BEEF-vdW predicts that full-Heusler SnNi2Hf has a volume of 15.6 Å³/atom. When it is measured, the volume is 15.19 Å³/atom (diffraction).
r2SCAN meta-GGA predicts that Co3Y2Ge in P63/mmc, No. 194 has a lattice constant a of 5.217 Å, a lattice constant c of 7.869 Å, a density of 7.649 g/cm³, a mean distance to the nearest neighbour of 2.623 Å and a shortest distance between two atoms of 2.501 Å.
AM05 gives LuYS3 in Cmcm, No. 63 a theoretical band gap of 0.56 eV.
r2SCAN meta-GGA gives the Hf_Ta defect in RhV3Ta2 in P63/mmc, No. 194 (substitution level 1/12) a substitution energy of -0.11 eV.
r2SCAN meta-GGA gives Ta2O5 in Cmmm a lattice constant a of 3.846 Å, a lattice constant b of 13.05 Å and a lattice constant c of 3.865 Å.
DFT (PBEsol) gives Ba3Se2Po in P-3m1 a lowest optical phonon at the zone centre (negative if imaginary) of 53.66 cm⁻¹.
DFT (PBEsol) predicts that a neutral Cd vacancy (site 1 of 2) in CdSnSe2 in P-1 (24-atom cell, from the pure elements) has a formation energy of 0.87 eV.
r2SCAN meta-GGA gives the neutral Te_Pt defect (next to 2 S and 4 Te) in Pt4S2Se3Te3 in P1, No. 1 (vs. pure elements, 24 atoms/cell) (remark: doubtful: it includes the strain energy of another functional's geometry) a formation energy of 2.28 eV.
DFT-LDA predicts that the L12 Fe3Ge (111) surface (t_film = 8.3 Å) has a magnetic moment of 1.69 μB/atom.
HSE06 hybrid DFT predicts that the S_N defect (site 1 of 5) in WTa5CN5 in Pm, No. 6 (substitution level 1/10) has a substitution energy of 3.09 eV.
HSE12s predicts that the HgCd2Te3 (110) surface in Cmc21, No. 36 (t_film = 13.8 Å) has an electron affinity of 3.96 eV.
N12 predicts that a (101) film of Ta3WRu2 (about 9 Å thick ({310} on the underlying cubic axes), with Cu for the outermost Ru) has a work function of 4.22 eV.
HISS gives a sheet of TiS2I2 in P-1, No. 2 (1 monolayer) an ionization potential of 6.70 eV.
DFT (PBEsol) predicts that AgAu in P-3m1, No. 164 has a volume of 16.8 Å³/atom.
DFT (PBEsol) predicts that PbY2Te4 in C2/m, No. 12 has a formation energy of -1.09 eV/atom.
r2SCAN meta-GGA predicts that the Ru5Ti4Ge (101) surface in P4/mmm, No. 123 (t_film = 11.9 Å) has a density of states within about 0.2 eV of the Fermi level of 0.393 states/eV per atom.
DFT (PBEsol) gives the neutral Vac_B defect in RhB in P63/mmc, No. 194 (B-rich case, periodic cell with 32 atoms) a formation energy of 0.76 eV.
r2SCAN+SOC predicts that Se substituting for As (site 3 of 4) in InAl2As2Sb in P3m1 (1 in 12) (remark: doubtful: it includes the strain energy of another functional's geometry) has a substitution energy of 0.52 eV.
HSE06 hybrid DFT gives TiTaMo2 in P4mm (remark: doubtful: it includes the strain energy of another functional's geometry) a formation energy of -0.07 eV/atom.
DD-r2SCANH predicts that RePbF6 in R-3, No. 148 has a theoretical widest gap near the Fermi level of 6.145 eV, a theoretical gap between filled and empty levels of 6.145 eV and a largest spin moment on one atom of 1.861 μB.
r2SCAN meta-GGA predicts that NbTa4C4 in I4/m, No. 87 has a formation energy of -0.75 eV/atom.
mBEEF predicts that the neutral Vac_Sn defect (site 2 of 2) in SnSi3C2Ge2 in P3m1, No. 156 (supercell of 48 atoms) has a density of states within about 0.4 eV of the Fermi level of 0.147 states/eV per atom.
r2SCAN+SOC predicts that La2Pt3PdSn2 in P3m1 has a density of states within about 0.2 eV of the Fermi level of 0.526 states/eV per atom.
PET-OMAD-S+D3(BJ) (machine-learned potential) gives the Sn_Bi defect in BiSe2 in P-1, No. 2 (substitution level 1/12) a substitution energy of 0.08 eV.